Computed values

We ran r2SCAN+U on spinel CdFe2O4 (Fd-3m) (gap: HSE06, wavelength: 589, thickness: 30) and found that its computed Kane energy of the transition across the least direct gap is 0.04 eV.

When Cd$_{3}$S$_{2}$Se (Imm2) is calculated with DD-r2SCANH with spin-orbit coupling, the computed band gap is 2.20 eV.

When a N$_{3}$Sc$_{2}$Zr(131) slab (C2/m) is calculated with r²SCAN, the surface energy is 1.47 J/m2.

When the (010) surface of TeI3Cl (Pmn21) is calculated with r2SCAN+rVV10, the ionization potential is 6.64 eV.

We ran GGA-PBEsol on C$_{2}$Hf$_{3}$In$_{2}$Ti (P3m1) and found that its resistivity at 300 K is 12.2 μΩ cm.

We ran HSE06+D3 on AlLa$_{3}$Se$_{6}$ (Cmc2$_{1}$) and found that its computed band gap is 2.57 eV.

When Sc6Se2S3 (C2/m) is calculated with r²SCAN, the resistivity at 300 K of a square wire 8 nm wide in r2SCAN, with any correction for spin-orbit coupling is 66.3 μΩ cm, the Drude lifetime of the electrons at 300 K in r2SCAN, with any correction for spin-orbit coupling is 13.1 fs, the phonon-limited resistivity at 77 K by Ziman's formula in r2SCAN, with any correction for spin-orbit coupling is 7.76 μΩ cm, the plasma energy in r2SCAN is 2.53 eV, the rise of the phonon-limited resistivity with temperature at 300 K in r2SCAN, with any correction for spin-orbit coupling is 0.375 % per K and the ratio of the highest to the lowest resistivity by direction in r2SCAN, with any correction for spin-orbit coupling is 2.14.

When an In$_{3}$Ni$_{2}$Sc$_{3}$(10$\bar{1}$0) slab (P$\bar{6}$2m) (NM calculation) is calculated with r²SCAN, the surface energy is 1.28 J/m2.

We ran r2SCANh on Ga2GeSe (I-42d) and found that its formation energy is -0.37 eV/atom.

When HgTe$_{4}$Zn$_{3}$ (P$\bar{4}$3m) is calculated with r2SCAN+rVV10, the magnetic moment is 0.00 μB/atom.

When NbOTi$_{2}$ (Cmmm) is calculated with anisotropic Eliashberg theory in r2SCAN, the superconducting temperature by anisotropic Eliashberg theory in r2SCAN is 0.0 K.

When alpha-O$_{6}$SrTa$_{2}$ is calculated with HSE06, the computed band gap is 4.82 eV. Measurements on it find a band gap of 4.4 eV (powder, diffuse-reflection absorption spectroscopy).

When HfZrPt6 (P4/mmm) is calculated with r²SCAN, the magnetic moment is 0.00 μB/atom.

When LaMg3Rh (P21/m) is calculated with r²SCAN, the London penetration depth without defects in r2SCAN, with any correction for spin-orbit coupling is 81 nm, the coherence length without defects in r2SCAN, with any correction for spin-orbit coupling is 2802 nm, the product of λ and the phonons' mean square energy is 85 meV² and the logarithmic mean energy of the phonons that couple in r2SCAN, with any correction for spin-orbit coupling is 10.7 meV.

We ran r²SCAN on Ge$_{3}$Ti$_{5}$ (P6$_{3}$/mcm) and found that its product of λ and the phonons' mean square energy in r2SCAN, with any correction for spin-orbit coupling is 164 meV² and its logarithmic mean energy of the phonons that couple in r2SCAN, with any correction for spin-orbit coupling is 21.6 meV.

We ran r2SCAN+rVV10 on MoO$_{6}$V$_{3}$ (R3) and found that its density is 5.62 g/cm³, its energy above competing phases is 37 meV/atom and its cohesive energy is 6.27 eV/atom.

When Bi$_{2}$S$_{6}$Ta$_{3}$ (P6$_{3}$/mcm) is calculated with r²SCAN, the density is 7.68 g/cm³, the energy above competing phases is -38 meV/atom, the cohesive energy is 5.22 eV/atom and the states at Fermi level is 0.30 per eV per atom.

We ran Boltzmann equation in r2SCAN on chalcopyrite AgGaSe$_{2}$ (I$\bar{4}$2d) and found that its share of the lattice thermal conductivity that is tunnelling between modes at 300 K by the Boltzmann equation in r2SCAN is 15.00 %, its ratio of the best direction's lattice thermal conductivity to the worst's at 300 K by the Boltzmann equation in r2SCAN is 1.15, its lattice thermal conductivity in its worst direction at 300 K by the Boltzmann equation in r2SCAN is 0.74 W/(m K), its mean width of the phonons, as a share of their frequency, at 300 K by the Boltzmann equation in r2SCAN is 5.10 % and its mean lattice thermal conductivity in r2SCAN at 300 K is 0.80 W/(m K). In the lab, AgGaSe2 (I-42d) shows a thermal conductivity of 1.1 W/(m K) (295 K, earlier value).

We ran HSE06 on tetragonal double perovskite GaO$_{6}$SbSr$_{2}$ and found that its computed least direct gap is 3.32 eV, its computed band gap with spin-orbit coupling is 3.31 eV, its density is 6.32 g/cm³ and its energy above competing phases is 13 meV/atom. As measured, it has a band gap of 3.52 eV (powder, 295 K, diffuse reflectance) and a density of 6.22 g/cm³ (tetragonal).

When the (101) surface of Sc4NiRh (I422) is calculated with r²SCAN, the surface energy is 1.38 J/m2.

We ran r2SCAN, with independent particles on In3Te2 (P-3m1) and found that its film's extinction coefficient k at 248 nm is 2.06 and its film's refractive index n at 248 nm is 0.98.

When Bi$_{4}$La$_{2}$O$_{9}$ (C2) is calculated with r²SCAN, the largest coupling of a longitudinal thickness vibration is 7.03 %, the largest longitudinal piezoelectric strain coefficient is 24.0 pC/N, the largest longitudinal piezoelectric stress coefficient is 1.77 C/m², the largest transverse coefficient e31,f of a clamped film is 1.88 C/m², the largest longitudinal piezoelectric voltage coefficient is 59.5 mV m/N and the largest harvesting figure e31,f²/ε is 7.8 GPa.

When an Ir$_{3}$Ni(110) slab (I4/mmm) is calculated with r2SCAN+rVV10, the surface energy is 3.22 J/m2.

We ran r2SCAN+U on NiO$_{4}$Ta (I4$_{1}$md) and found that its computed band gap is 0.83 eV.